Relaxed structures from a DFT study of interstitial Au in MgAl2O4 (Fd-3m)

They can include metastable forms and reference structures, such as a clean host or a free molecule. Learned potentials proposed many of the starting structures, and made any amorphous part.

A periodic cell (Al24AuMg12O48, charge +4, net moment 1 μB), relaxed in HSE06 with forces of up to 0.36 eV/Å left:
85
Lattice="-8.0847 -4.0424 4.0424 -4.0424 4.0424 8.0847 -4.0424 8.0847 -4.0424" pbc="T T T"
Al -2.046 4.055 -2.004
Al -4.044 6.064 -2.016
O -6.077 6.196 -1.878
O -10.002 3.925 -0.078
O -4.199 6.222 -0.102
O -6.135 7.994 -0.09
Al -2.034 2.046 -0.006
Al -8.103 3.952 0.044
Al -6.025 5.976 0.04
O -3.948 1.889 0.149
O -6.195 4.134 0.122
O -7.982 5.937 0.109
Mg -6.287 9.953 0.381
Mg -11.121 5.063 1.003
Mg -7.058 0.993 1.053
O -10.251 1.912 1.925
O -7.99 4.138 1.916
O -6.206 5.948 1.904
Al -1.977 0.013 1.969
O -2.172 1.914 2.027
Al -4.09 2.134 1.975
Al -6.083 4.055 2.033
O -8.242 7.922 2.004
O -3.96 0.116 2.084
O -4.172 3.977 2.145
Al -8.109 5.979 2.082
Mg -4.43 -1.844 2.237
O -8.219 -0.096 2.152
O -5.954 2.162 2.156
O -12.281 3.943 2.174
O -10.025 6.159 2.152
Mg -9.116 3.019 3.018
Mg -5.102 7.117 3.008
O -4.159 2.173 3.932
O -5.965 3.972 3.94
O -8.176 6.202 3.923
O -9.927 7.932 3.866
O -8.226 -1.881 3.972
O -10.038 -0.1 3.971
Al -8.158 0.016 4
Al -10.077 6.049 4.032
Au -4.098 0.012 4.09
O -7.973 1.908 4.126
Al -6.132 2.131 4.059
Al -12.042 4.041 4.055
Al -4.094 4.158 4.053
Al -8.05 8.094 4.109
O -6.055 0.188 4.192
O -10.206 4.174 4.151
O -12.194 5.964 4.156
O -6.202 8.206 4.169
O -8.022 9.991 4.176
Mg -10.946 8.979 4.961
Mg -11.141 1.057 5.065
Mg -7.068 5.091 5.066
O -7.916 0.178 5.877
O -12.015 4.157 5.932
O -10.249 5.992 5.911
O -6.202 1.951 5.975
Al -8.082 2.062 6.027
O -3.972 4.186 5.953
O -8.021 8.21 5.989
Al -6.101 0.013 6.093
Al -10.12 4.055 6.07
Al -12.119 6.066 6.112
O -9.961 2.119 6.199
O -8.2 3.936 6.157
O -14.008 6.222 6.227
O -5.975 6.198 6.201
O -12.244 8.131 6.197
Mg -9.011 -0.868 6.896
Mg -5.053 3.047 7.071
Mg -9.115 7.054 7.091
O -9.982 3.953 7.965
Al -8.105 4.069 7.992
O -12.223 6.157 7.981
Al -10.162 2.044 8.069
O -8.206 2.146 8.143
Al -14.174 6.057 8.098
O -10.247 -0.021 8.194
O -12.031 1.953 8.173
O -6.224 4.168 8.231
O -10.277 1.888 9.958
Al -12.148 2.053 10.124
Al -10.179 0.013 10.171

A periodic cell (Al24AuMg12O48, charge +3), relaxed in HSE06 with forces of up to 0.29 eV/Å left:
85
Lattice="-8.0847 -4.0424 4.0424 -4.0424 4.0424 8.0847 -4.0424 8.0847 -4.0424" pbc="T T T"
Al -4.1 6.093 -2.019
O -6.031 6.239 -1.902
Al -2.029 2.016 -0.074
O -10.016 3.94 -0.086
O -4.273 6.278 -0.118
O -3.95 1.909 -0.019
Al -8.115 4.053 0.006
Al -6.159 6.068 -0.028
O -6.255 8.111 -0.025
O -6.205 4.206 0.101
O -8.029 5.959 0.157
Mg -7.091 0.989 0.968
Mg -11.161 5.045 1.005
O -3.988 0.144 1.831
O -2.161 1.928 1.803
Al -4.067 2.082 1.801
Al -2.106 0.046 1.943
O -10.252 1.911 1.925
O -7.965 4.146 1.937
O -6.177 6.072 1.928
O -5.996 2.169 2.037
O -4.201 4.024 2.04
Al -6.06 4.078 1.981
Mg -6.053 8.294 1.986
O -8.205 -0.113 2.105
Al -8.131 5.958 2.069
O -10.035 6.152 2.148
O -12.34 3.983 2.157
O -8.094 7.805 2.254
Mg -5.058 -1.024 2.989
Mg -9.123 3.038 3.028
Mg -4.916 6.818 3.228
O -4.104 2.316 3.597
O -8.215 -1.917 3.923
O -10.001 -0.095 3.903
Al -6.187 2.081 3.865
O -5.954 3.958 3.9
O -10.02 7.99 3.906
Al -8.116 -0.022 3.996
Al -12.1 4.087 4.007
Al -3.996 4.085 4.015
O -8.25 6.153 3.98
O -6.251 0.076 4.085
Al -10.137 6.056 4.069
Al -8.133 8.066 4.143
O -6.154 8.17 4.067
O -7.982 1.937 4.189
O -10.26 4.135 4.172
O -12.042 5.951 4.168
O -7.987 9.973 4.179
Au -3.899 0.972 4.847
Mg -11.183 1.044 4.941
Mg -11.151 9.112 5.041
Mg -7.096 5.032 5.068
O -5.597 1.732 5.69
O -3.911 4.116 5.938
O -7.988 0.167 5.953
Al -8.338 1.999 6.022
O -12.163 4.127 5.979
O -10.264 5.925 5.967
O -7.988 8.209 5.976
Al -6.181 -0.1 6.063
O -8.226 3.863 6.121
Al -10.16 4.036 6.075
Al -12.12 6.136 6.09
O -5.936 6.179 6.121
Al -14.151 8.065 6.06
O -10.128 2.128 6.162
O -14.02 6.168 6.227
O -12.239 7.995 6.188
Mg -9.148 -1.054 7.051
Mg -4.994 3.037 7.082
Mg -9.16 7.098 7.052
O -8.186 2.111 7.89
O -10.013 3.9 7.944
Al -8.101 4.029 8.016
O -12.244 6.2 7.996
Al -10.067 1.99 8.129
O -6.203 4.133 8.12
Al -14.151 6.121 8.139
O -10.18 0.096 8.188
O -11.91 1.843 8.297
O -10.183 1.878 10.012
Al -12.092 1.991 10.148
Al -14.143 4.041 10.099

A periodic cell (Al24AuMg12O48, charge +2, net moment 1 μB), relaxed in HSE06:
85
Lattice="-8.0847 -4.0424 4.0424 -4.0424 4.0424 8.0847 -4.0424 8.0847 -4.0424" pbc="T T T"
Al -4.073 6.069 -2.049
O -5.99 6.199 -1.938
O -4.186 6.194 -0.158
O -10.013 3.922 -0.111
Al -6.098 6.059 -0.061
O -5.989 7.991 -0.104
O -3.95 1.921 0.018
Al -2.026 2.019 -0.049
Al -8.111 4.05 -0.014
O -6.204 4.195 0.089
O -8.003 5.966 0.13
Mg -7.091 1.003 0.977
Mg -11.142 5.048 0.983
O -2.161 1.931 1.836
Al -4.071 2.091 1.843
O -3.968 0.154 1.872
O -10.234 1.886 1.881
O -7.98 4.159 1.908
O -6.178 6.078 1.91
Mg -6.055 8.247 1.874
Al -2.064 0.033 1.979
Al -6.066 4.089 1.975
O -4.202 4.058 2.039
Al -8.143 5.981 2.044
O -8.192 -0.117 2.112
O -6.011 2.187 2.058
O -12.274 3.943 2.102
O -10.042 6.168 2.133
O -8.142 7.821 2.273
Mg -5.055 -1 3.009
Mg -9.145 3.042 2.996
Mg -4.921 6.833 3.226
O -4.173 2.374 3.624
O -8.201 -1.903 3.924
O -10.01 -0.112 3.891
Al -6.229 2.126 3.924
O -5.985 4.004 3.889
O -10.039 7.963 3.929
Al -8.133 0 4.015
Al -12.117 4.04 3.976
Al -4.012 4.114 4.011
O -8.256 6.134 3.965
O -6.154 8.157 4.042
O -6.2 0.141 4.137
O -8.041 1.922 4.129
Al -10.141 6.036 4.057
Al -8.135 8.047 4.122
O -7.991 9.955 4.141
O -10.261 4.124 4.164
O -12.035 5.929 4.162
Au -3.946 1.049 4.909
Mg -11.108 1.05 4.98
Mg -11.149 9.1 5.049
Mg -7.107 5.049 5.08
O -8.04 0.111 5.937
O -6.178 1.9 5.896
O -3.932 4.109 5.943
O -7.973 8.179 5.947
Al -8.142 2.022 6.047
O -12.144 4.102 5.981
O -10.255 5.915 5.965
Al -6.052 8.071 6.047
Al -6.221 -0.047 6.098
Al -10.13 4.014 6.074
Al -12.109 6.104 6.072
O -5.928 6.174 6.128
O -10.031 2.127 6.181
O -8.224 3.908 6.153
O -14.033 6.14 6.187
O -12.247 7.971 6.172
Mg -9.144 7.091 7.05
Mg -9.149 -1.061 7.073
Mg -5.069 3.021 7.075
O -8.183 2.131 7.948
O -10.009 3.912 7.966
Al -8.097 4.042 8.05
O -12.25 6.185 7.971
Al -10.044 1.997 8.117
Al -14.159 6.089 8.101
O -10.189 0.1 8.197
O -6.196 4.159 8.156
O -11.902 1.862 8.297
O -10.183 1.879 10.029
Al -10.118 -0.024 10.094
Al -12.087 1.995 10.153

A periodic cell (Al24AuMg12O48, charge +1), relaxed in HSE06 with forces of up to 0.11 eV/Å left:
85
Lattice="-8.0847 -4.0424 4.0424 -4.0424 4.0424 8.0847 -4.0424 8.0847 -4.0424" pbc="T T T"
Al -4.06 6.068 -2.073
O -5.967 6.176 -1.951
O -4.14 6.173 -0.179
Al -2.023 1.991 -0.097
O -9.978 3.952 -0.082
Al -6.057 6.066 -0.057
O -5.899 7.951 -0.146
O -3.952 1.931 0.031
Al -8.076 4.065 0.011
O -6.173 4.188 0.13
O -7.977 5.972 0.137
Mg -7.055 1.039 1.043
Mg -11.158 5.075 0.964
O -2.061 1.886 1.73
Mg -6.122 8.333 1.776
O -3.925 0.157 1.87
O -10.229 1.888 1.859
Al -3.989 2.089 1.875
O -6.182 6.107 1.929
Al -2.024 0.014 1.955
Al -6.031 4.08 2.023
O -4.201 4.108 2.04
O -7.937 4.168 1.951
Al -8.14 6.025 2.032
O -8.223 -0.096 2.096
O -12.234 3.922 2.07
O -10.053 6.16 2.132
O -5.908 2.144 2.194
O -8.255 7.896 2.205
Mg -9.172 3.063 2.98
Mg -5.034 -0.924 3.074
Mg -4.906 6.912 3.192
O -3.57 2.474 3.559
O -8.223 -1.909 3.888
O -10.048 -0.124 3.862
O -8.244 6.162 3.936
O -10.061 7.966 3.932
Al -8.196 -0.02 4.035
Al -6.317 2.046 4.033
O -5.904 3.9 3.961
Al -12.114 4.04 3.958
Al -3.947 4.131 4.024
Al -10.154 6.057 4.044
O -6.176 8.188 4.001
O -8.123 1.922 4.137
Al -8.151 8.078 4.07
O -7.988 9.979 4.116
O -6.337 0.099 4.16
O -10.261 4.147 4.161
O -12.042 5.945 4.158
Au -4.03 1.193 4.85
Mg -11.088 1.059 4.982
Mg -7.103 5.033 5.043
Mg -11.164 9.124 5.031
O -7.976 8.184 5.907
O -8.128 0.09 5.966
O -6.34 1.898 5.963
O -12.142 4.141 5.97
O -3.889 4.148 5.955
O -10.248 5.943 5.956
Al -6.067 8.075 6.016
Al -6.273 -0.042 6.097
Al -8.202 2.019 6.084
O -8.251 3.939 6.143
Al -10.139 4.049 6.075
Al -12.098 6.13 6.083
O -5.943 6.175 6.091
Al -14.116 8.119 6.082
O -10.065 2.168 6.203
O -13.964 6.198 6.215
O -12.202 8.007 6.211
Mg -5.067 2.999 7
Mg -9.127 7.11 7.045
Mg -9.277 -1.092 7.132
O -8.205 2.186 7.973
O -10.016 3.964 7.978
Al -8.088 4.062 8.045
O -12.205 6.207 8.012
O -6.196 4.131 8.101
Al -14.138 6.11 8.085
Al -10.046 2.07 8.162
O -10.09 0.237 8.26
O -11.918 1.897 8.291
Al -12.083 2.025 10.142
O -10.183 1.963 10.074

A periodic cell (Al24AuMg12O48, net moment 1 μB), relaxed in HSE06:
85
Lattice="-8.0847 -4.0424 4.0424 -4.0424 4.0424 8.0847 -4.0424 8.0847 -4.0424" pbc="T T T"
Al -4.039 6.049 -2.097
O -5.935 6.138 -1.986
O -4.116 6.156 -0.199
O -5.873 7.909 -0.231
Al -2.055 1.943 -0.1
O -9.95 3.976 -0.075
Al -6.017 6.016 -0.066
Al -8.047 4.067 0.004
O -3.963 1.883 0.066
O -6.145 4.129 0.087
O -7.924 5.959 0.128
Mg -11.134 5.107 0.957
Mg -7.093 1.023 1.06
Mg -6.116 8.599 1.492
O -2.048 1.822 1.714
Al -2.016 -0.038 1.922
O -3.931 0.102 1.883
O -10.228 1.914 1.884
O -7.92 4.141 1.932
O -6.048 5.89 1.883
Al -3.95 2.021 1.973
O -12.202 3.909 2.033
Al -5.986 4.021 1.999
Al -8.018 6.012 2.04
O -8.255 -0.117 2.116
O -4.141 3.954 2.065
O -9.976 6.22 2.093
O -5.915 2.105 2.19
O -7.655 7.755 2.306
Mg -9.177 3.088 2.972
Mg -5.056 -0.94 3.109
Mg -5.003 6.952 3.137
O -3.39 2.355 3.671
O -9.984 7.988 3.849
O -8.268 -1.946 3.882
O -10.102 -0.155 3.864
O -5.902 3.863 3.948
Al -12.093 4.027 3.906
Al -8.275 -0.046 4.029
Al -6.37 2.038 4.017
Al -3.934 4.036 4.042
Al -10.118 6.073 4.011
O -8.233 6.098 3.969
Al -8.04 8.051 4.04
O -6.476 0.043 4.113
O -8.189 1.917 4.132
O -10.269 4.167 4.14
O -12.037 5.966 4.122
O -7.945 9.968 4.099
O -6.07 8.218 4.162
Mg -11.131 1.018 5
Au -4.371 1.085 4.972
Mg -11.143 9.123 4.97
Mg -7.093 4.97 5.055
O -12.182 4.181 5.921
O -10.255 5.961 5.929
O -7.974 8.172 5.895
O -8.219 0.074 5.972
O -6.495 1.952 6
O -3.9 4.137 5.965
Al -6.071 8.071 6.022
Al -6.378 -0.014 6.055
Al -8.297 2.025 6.081
Al -10.184 4.067 6.065
O -5.978 6.141 6.107
Al -12.08 6.176 6.073
O -10.139 2.183 6.19
O -8.318 3.949 6.151
O -13.941 6.275 6.226
O -12.182 8.042 6.191
Mg -5.077 2.949 6.982
Mg -9.086 7.062 7.033
Mg -9.376 -1.129 7.158
O -8.277 2.18 7.981
O -10.074 3.967 7.971
O -12.186 6.219 7.998
Al -8.127 4.042 8.058
O -6.223 4.073 8.087
Al -14.108 6.107 8.103
Al -10.123 2.081 8.16
O -10.104 0.264 8.272
O -11.994 1.873 8.252
Al -10.076 0.068 10.136
Al -12.134 2.005 10.123
O -10.23 1.978 10.077

A periodic cell (Al24AuMg12O48, charge -1), relaxed in HSE06 with forces of up to 0.19 eV/Å left:
85
Lattice="-8.0847 -4.0424 4.0424 -4.0424 4.0424 8.0847 -4.0424 8.0847 -4.0424" pbc="T T T"
Al -4.026 6.039 -2.107
O -5.912 6.107 -2.007
O -5.84 7.845 -0.279
O -4.091 6.135 -0.206
Al -2.074 1.913 -0.098
O -9.931 4.009 -0.058
Al -5.986 5.981 -0.061
Al -8.027 4.071 0.012
O -3.966 1.861 0.098
O -6.124 4.082 0.07
O -7.891 5.953 0.127
Mg -11.136 5.126 0.958
Mg -7.118 1.01 1.089
Mg -6.22 8.988 1.101
O -2.03 1.783 1.713
O -5.97 5.765 1.846
Al -1.993 -0.079 1.897
O -3.918 0.07 1.9
O -10.228 1.945 1.91
O -7.899 4.138 1.934
O -12.183 3.898 2.022
Al -5.966 3.953 2.008
Al -7.927 6.044 2.026
O -8.289 -0.12 2.142
Al -3.907 1.961 2.054
O -4.102 3.857 2.12
O -9.96 6.215 2.1
O -5.906 2.061 2.216
O -7.304 7.731 2.306
Mg -9.163 3.107 2.979
Mg -5.155 7.059 3.031
Mg -5.073 -0.93 3.148
O -3.227 2.29 3.755
O -9.971 7.983 3.846
O -8.308 -1.974 3.874
O -10.139 -0.167 3.889
Al -12.078 4.008 3.908
O -8.2 6.12 3.939
Al -8.319 -0.06 4.04
O -5.895 3.829 3.96
Al -10.1 6.089 3.997
Al -7.96 8.07 3.983
O -6.564 -0.023 4.105
O -8.205 1.915 4.138
Al -6.365 1.999 4.065
Al -3.921 3.995 4.064
O -10.262 4.192 4.128
O -12.081 5.974 4.117
O -7.924 9.98 4.09
O -6.03 8.268 4.258
Mg -11.145 9.132 4.941
Mg -11.173 0.997 5.042
Mg -7.093 4.951 5.043
Au -4.498 0.997 5.067
O -12.158 4.218 5.893
O -10.251 5.985 5.908
O -7.972 8.172 5.878
O -8.251 0.076 5.984
O -3.903 4.15 5.964
Al -6.394 -0.017 6.054
Al -8.346 2.038 6.087
O -6.59 1.993 6.052
Al -10.216 4.087 6.065
O -6.017 6.133 6.119
Al -12.071 6.186 6.087
Al -6.09 8.082 6.054
O -10.174 2.197 6.185
O -8.357 3.977 6.153
O -12.171 8.067 6.192
O -13.917 6.337 6.273
Mg -5.085 2.921 6.949
Mg -9.056 7.039 7.019
Mg -9.394 -1.089 7.133
O -8.332 2.191 7.997
O -10.1 3.989 7.973
O -12.169 6.231 8.011
Al -8.149 4.036 8.066
O -6.235 4.041 8.08
Al -14.09 6.115 8.123
O -12.067 1.907 8.21
Al -10.188 2.113 8.156
O -10.122 0.302 8.281
Al -12.177 2.016 10.1
O -10.264 2.009 10.077
Al -10.067 0.114 10.154

A periodic cell (Al24AuMg12O48, charge +5), relaxed in DD-RSH-CAM with forces of up to 0.29 eV/Å left:
85
Lattice="-8.0847 -4.0424 4.0424 -4.0424 4.0424 8.0847 -4.0424 8.0847 -4.0424" pbc="T T T"
Al -2.05 4.055 -2.001
Al -4.032 6.078 -2.007
O -6.059 6.213 -1.862
O -9.989 3.931 -0.073
O -4.197 6.243 -0.092
O -6.176 8.015 -0.093
Al -2.044 2.033 -0.016
Al -8.107 3.893 0.036
Al -6.006 6.005 0.04
O -3.959 1.867 0.146
O -6.232 4.178 0.119
O -7.993 6.162 0.109
Mg -6.252 9.959 0.403
Mg -11.115 5.074 1.011
Mg -7.055 0.972 1.059
O -10.25 1.912 1.926
O -7.994 4.179 1.878
O -6.208 5.947 1.901
Al -1.968 0.013 1.96
O -2.188 1.897 2.01
Al -4.091 2.104 1.956
Al -6.081 4.056 2.032
O -8.25 7.94 1.96
O -3.958 0.094 2.124
Al -8.103 6.005 2.103
Mg -4.452 -1.851 2.201
O -8.229 -0.107 2.165
O -5.952 2.165 2.158
O -12.281 3.948 2.192
O -4.168 3.932 2.181
O -10.011 6.172 2.17
Mg -9.107 3.028 3.002
Mg -5.109 7.138 3.005
O -4.16 1.949 3.942
O -5.929 3.93 3.945
O -8.161 6.225 3.924
O -9.91 7.947 3.867
O -8.237 -1.885 3.966
O -10.056 -0.113 3.97
Al -8.212 0.003 4.004
Al -11.996 4.051 4.05
Al -10.052 6.063 4.038
Au -4.1 0.014 4.09
O -7.974 1.886 4.112
Al -6.153 2.104 4.054
O -10.185 4.192 4.15
Al -4.087 4.219 4.056
O -6.012 0.168 4.199
O -12.205 5.956 4.168
Al -8.052 8.107 4.165
O -6.214 8.218 4.178
O -8.017 9.995 4.188
Mg -10.932 8.991 4.975
Mg -11.149 1.047 5.079
Mg -7.051 5.083 5.058
O -7.916 0.164 5.862
O -11.999 4.156 5.922
O -3.976 4.179 5.938
O -10.252 5.998 5.904
O -6.219 1.939 5.962
Al -8.088 2.046 6.004
O -8.021 8.223 6.008
Al -6.106 0.013 6.098
O -8.2 3.918 6.136
Al -10.112 4.056 6.061
Al -12.111 6.037 6.112
O -9.954 2.113 6.202
O -13.982 6.239 6.241
O -5.975 6.199 6.202
O -12.245 8.184 6.236
Mg -9.025 -0.881 6.883
Mg -5.06 3.036 7.065
Mg -9.129 7.063 7.1
O -9.972 3.955 7.949
Al -8.099 4.059 7.947
O -12.215 6.139 7.976
Al -10.162 2.074 8.06
Al -14.181 6.058 8.104
O -10.288 -0.077 8.197
O -12.025 1.972 8.165
O -8.217 2.153 8.154
O -6.241 4.162 8.23
O -10.291 1.87 9.931
Al -12.154 2.052 10.131
Al -10.181 0.012 10.174

A periodic cell (Al24AuMg12O48, charge +4, net moment 1 μB), relaxed in DD-RSH-CAM with forces of up to 0.15 eV/Å left:
85
Lattice="-8.0847 -4.0424 4.0424 -4.0424 4.0424 8.0847 -4.0424 8.0847 -4.0424" pbc="T T T"
Al -2.043 4.055 -2.007
Al -4.041 6.07 -2.014
O -6.065 6.2 -1.874
O -9.998 3.923 -0.081
O -4.201 6.229 -0.102
O -6.157 7.996 -0.098
Al -2.036 2.04 -0.009
Al -8.1 3.961 0.042
Al -6.025 5.979 0.038
O -6.195 4.14 0.126
O -7.97 5.945 0.109
O -3.948 1.881 0.151
Mg -6.29 9.949 0.392
Mg -11.12 5.067 1.003
Mg -7.057 0.994 1.052
O -10.252 1.91 1.925
O -7.987 4.147 1.911
O -6.207 5.944 1.901
Al -1.981 0.013 1.973
O -2.176 1.91 2.015
Al -4.088 2.132 1.975
Al -6.081 4.055 2.031
O -8.26 7.906 1.987
O -3.952 0.114 2.106
O -4.176 3.97 2.145
Al -8.106 5.983 2.083
Mg -4.442 -1.84 2.24
O -8.222 -0.102 2.159
O -5.951 2.167 2.157
O -12.284 3.941 2.18
O -10.024 6.158 2.163
Mg -9.113 3.024 3.015
Mg -5.102 7.116 3.007
O -4.159 2.165 3.92
O -5.96 3.964 3.938
O -8.174 6.209 3.924
O -9.926 7.937 3.871
O -8.231 -1.876 3.965
O -10.032 -0.105 3.963
Al -8.167 0.015 4.003
Al -10.064 6.053 4.032
Au -4.104 0.013 4.096
O -7.974 1.902 4.125
Al -6.133 2.128 4.056
Al -12.036 4.042 4.054
Al -4.092 4.149 4.05
Al -8.053 8.095 4.117
O -6.037 0.204 4.21
O -10.212 4.182 4.155
O -12.201 5.95 4.165
O -6.209 8.212 4.172
O -8.015 9.986 4.181
Mg -10.95 8.99 4.964
Mg -11.141 1.052 5.065
Mg -7.065 5.086 5.063
O -7.921 0.173 5.876
O -12.006 4.157 5.929
O -3.969 4.187 5.948
O -10.252 5.991 5.905
O -6.213 1.952 5.974
Al -8.081 2.057 6.014
O -8.013 8.215 5.982
Al -6.105 0.013 6.097
Al -10.12 4.055 6.071
Al -12.118 6.061 6.11
O -9.955 2.119 6.202
O -8.205 3.929 6.162
O -13.994 6.236 6.232
O -5.975 6.2 6.202
O -12.246 8.142 6.207
Mg -9.015 -0.88 6.9
Mg -5.053 3.044 7.07
Mg -9.115 7.059 7.091
O -9.979 3.954 7.957
Al -8.104 4.068 7.986
O -12.222 6.17 7.975
Al -10.16 2.049 8.068
Al -14.172 6.061 8.099
O -10.257 -0.032 8.196
O -12.025 1.94 8.172
O -8.215 2.16 8.151
O -6.23 4.169 8.234
O -10.282 1.874 9.943
Al -12.149 2.049 10.122
Al -10.176 0.013 10.168

A periodic cell (Al24AuMg12O48, charge +3), relaxed in DD-RSH-CAM with forces of up to 0.15 eV/Å left:
85
Lattice="-8.0847 -4.0424 4.0424 -4.0424 4.0424 8.0847 -4.0424 8.0847 -4.0424" pbc="T T T"
Al -4.098 6.094 -2.021
O -6.025 6.242 -1.897
Al -2.032 2.014 -0.072
O -10.009 3.941 -0.086
O -4.268 6.282 -0.124
O -3.95 1.904 -0.003
Al -8.11 4.058 0.007
Al -6.154 6.066 -0.025
O -6.267 8.104 -0.014
O -6.204 4.208 0.105
O -8.019 5.954 0.156
Mg -7.094 0.992 0.973
Mg -11.158 5.053 1.004
O -3.981 0.139 1.826
O -2.166 1.917 1.799
Al -4.066 2.075 1.813
Al -2.104 0.04 1.937
O -10.249 1.91 1.921
O -7.961 4.16 1.936
O -6.174 6.06 1.924
O -5.997 2.168 2.049
O -4.208 4.012 2.042
Al -6.061 4.071 1.981
Mg -6.044 8.311 1.983
O -8.214 -0.117 2.108
Al -8.121 5.969 2.066
O -10.028 6.166 2.149
O -12.339 3.983 2.164
O -8.073 7.805 2.245
Mg -5.065 -1.032 2.988
Mg -9.116 3.042 3.028
Mg -4.92 6.824 3.221
O -4.112 2.303 3.602
O -8.223 -1.917 3.916
O -9.999 -0.097 3.9
Al -6.191 2.078 3.871
O -5.954 3.945 3.899
O -10.01 7.995 3.896
Al -8.116 -0.026 3.993
Al -12.081 4.085 4.005
Al -4.001 4.075 4.014
O -8.252 6.159 3.977
O -6.263 0.069 4.086
Al -10.13 6.062 4.068
Al -8.124 8.07 4.131
O -6.152 8.179 4.064
O -7.981 1.936 4.2
O -10.257 4.143 4.177
O -12.03 5.946 4.168
O -7.978 9.976 4.184
Au -3.906 0.96 4.848
Mg -11.19 1.038 4.947
Mg -11.152 9.116 5.035
Mg -7.1 5.028 5.067
O -5.578 1.718 5.68
O -3.905 4.119 5.937
O -7.989 0.176 5.953
Al -8.358 2 6.025
O -12.162 4.136 5.968
O -10.268 5.927 5.963
O -7.984 8.212 5.963
Al -6.191 -0.097 6.061
O -8.238 3.861 6.13
Al -10.161 4.043 6.078
Al -12.117 6.144 6.092
O -5.941 6.181 6.129
Al -14.149 8.068 6.062
O -10.134 2.134 6.159
O -14.001 6.177 6.242
O -12.241 7.996 6.188
Mg -9.154 -1.058 7.058
Mg -4.984 3.035 7.079
Mg -9.152 7.096 7.053
O -8.209 2.113 7.889
O -10.02 3.899 7.941
Al -8.106 4.026 8.019
O -12.238 6.212 7.996
Al -10.083 1.99 8.129
O -6.207 4.13 8.121
Al -14.142 6.126 8.141
O -10.192 0.099 8.19
O -11.923 1.833 8.292
O -10.197 1.876 10.003
Al -12.102 1.989 10.142
Al -14.143 4.041 10.101

A periodic cell (Al24AuMg12O48, charge +2, net moment 1 μB), relaxed in DD-RSH-CAM with forces of up to 0.26 eV/Å left:
85
Lattice="-8.0847 -4.0424 4.0424 -4.0424 4.0424 8.0847 -4.0424 8.0847 -4.0424" pbc="T T T"
Al -4.071 6.068 -2.05
O -5.985 6.202 -1.933
O -4.184 6.196 -0.165
O -10.008 3.918 -0.116
Al -6.094 6.062 -0.06
O -5.982 7.985 -0.095
O -3.951 1.919 0.032
Al -2.028 2.02 -0.043
Al -8.109 4.053 -0.015
O -6.206 4.203 0.092
O -7.998 5.966 0.13
Mg -7.092 1.005 0.976
Mg -11.141 5.048 0.983
O -2.166 1.927 1.839
O -3.965 0.155 1.876
O -10.234 1.881 1.874
Al -4.073 2.09 1.851
O -7.977 4.169 1.904
O -6.177 6.081 1.908
Mg -6.044 8.25 1.875
Al -2.065 0.032 1.984
Al -6.068 4.09 1.972
O -4.209 4.054 2.04
Al -8.14 5.986 2.042
O -8.196 -0.123 2.114
O -6.014 2.192 2.064
O -12.277 3.94 2.106
O -10.037 6.175 2.135
O -8.133 7.822 2.27
Mg -5.063 -1.013 3.001
Mg -9.144 3.041 2.997
Mg -4.92 6.835 3.225
O -4.188 2.374 3.627
O -8.205 -1.903 3.917
O -10.004 -0.115 3.889
Al -6.236 2.128 3.921
O -5.991 3.998 3.883
O -10.034 7.961 3.921
Al -8.13 -0.003 4.012
Al -12.116 4.038 3.975
Al -4.017 4.11 4.009
O -8.261 6.14 3.96
O -6.154 8.16 4.04
O -6.192 0.145 4.141
O -8.034 1.919 4.132
Al -10.141 6.036 4.057
Al -8.132 8.048 4.117
O -7.986 9.954 4.143
O -10.265 4.128 4.167
O -12.029 5.926 4.164
Au -3.942 1.044 4.908
Mg -11.111 1.047 4.982
Mg -11.147 9.101 5.049
Mg -7.111 5.051 5.078
O -8.03 0.116 5.931
O -6.169 1.893 5.891
O -3.931 4.107 5.938
O -7.969 8.181 5.938
Al -8.14 2.024 6.05
O -12.146 4.108 5.978
O -10.26 5.912 5.962
Al -6.224 -0.048 6.099
Al -10.126 4.015 6.073
Al -12.107 6.106 6.074
O -5.93 6.176 6.136
Al -6.053 8.07 6.051
O -10.025 2.132 6.18
O -8.225 3.907 6.16
O -14.022 6.136 6.196
O -12.251 7.968 6.174
Mg -9.148 -1.057 7.074
Mg -5.071 3.028 7.082
Mg -9.141 7.09 7.052
O -8.193 2.133 7.948
O -10.008 3.907 7.961
O -12.248 6.193 7.97
Al -10.052 1.995 8.112
Al -8.1 4.041 8.055
Al -14.154 6.09 8.101
O -10.199 0.1 8.198
O -6.204 4.164 8.165
O -11.911 1.855 8.292
O -10.195 1.872 10.019
Al -10.119 -0.028 10.093
Al -12.093 1.992 10.148
